Computed values

[PBE+D3] zinc blende AlN: static dielectric constant ε0 = 8.5 [lab value: AlN (F-43m): static permittivity = 8.07 (film, from the ellipsometric dielectric function)]
[GGA-PBEsol] S3SeZn4 in #215: static dielectric constant ε0 = 9.3
[GGA-PBEsol] cinnabar-type HgSe, +1.5% biaxial strain in the (10-10) plane (remark: doubtful): static dielectric constant ε0 = 29.8 [lab value: unstrained HgSe (phase not stated): static permittivity = 25.6 (298 K, at 10 kHz to 1 MHz)]
[GGA-PBEsol] BaC2CdO6 in #166: static dielectric constant ε0 = 13.2
[GGA-PBE] AlBN2 in P3m1, -4.5% biaxial strain in the (0001) plane, other dimensions held: static dielectric constant ε0 = 8.7
[GGA-PBEsol] wurtzite MgTe, -4.5% biaxial strain in the (0001) plane, other dimensions held: static dielectric constant ε0 = 7.5 [lab value: unstrained MgTe (β, wurtzite, P63mc): static permittivity = 6.1]
[GGA-PBEsol] MgO2Zn in #123, -3% uniaxial strain along [100]: static dielectric constant ε0 = 15.7
[GGA-PBEsol] GeO4Ti in #65, on the lattice of SiGeO4: static dielectric constant ε0 = 27.5
[r²SCAN] BO4Ta in #141: static dielectric constant ε0 = 14.3
[r²SCAN] N8PbSi5 in #166, +3% biaxial strain in the (0001) plane: static dielectric constant ε0 = 17.1
[GGA-PBEsol] cotunnite-type CaH2 in #62: static dielectric constant ε0 = 10.8
[GGA-PBEsol] BF4Li in #63: static dielectric constant ε0 = 5.2